Calculated properties

When CoCuSnBi [P3m1] (on the lattice of AuCuSnBi) is calculated with GGA-PBE (remark: doubtful), the average vF is 3.651 10⁵ m/s. We ran PBE0 on a two-dimensional crystal of GeF₄ (germanium tetrafluoride) and found that its conduction band minimum below the vacuum level is 5.58 eV. We ran GGA-PBEsol on monoclinic ScInSi₂O₇ [C2] and found that its D_calc is 4.197 g/cc, its average nearest-neighbor distance is 1.720 Å, its lattice constant a is 6.571 Å, its unit cell dimension b is 8.582 Å, its cell length c is 4.717 Å and its conventional-cell β is 102.7 °. When rhombohedral ordered Mg₀.₅Zn₀.₅Se [R3m] is calculated with SevenNet-l3i5 (machine-learned potential) (remark: without LO-TO splitting), the top zone-centre optical mode is 276 1/cm. When orthorhombic TaCuS₃ [Pnma] ((001) in-plane biaxial strain of +0.5%) is calculated with MACE-MPA-0 (machine-learned potential), the strain-induced change in total energy is 0.301 meV/atom and the mean biaxial stress (tension positive) is 0.470 GPa. We ran RPBE on trigonal Al₂LaGe₂ [P3̄m1] and found that its calculated bandgap energy is 0.00 eV. Experiment gives it a band gap of 0 eV (a metal, no gap). We ran GGA-PBE on HfWO5 [Pmn21] (-1.2% uniaxial strain along [100]) and found that its volume is 14.5 Å3/atom. We ran MACE-MPA-0 (machine-learned potential) on Zn2ScAl3O8 [Cm] and found that its incompressibility is 171 GPa.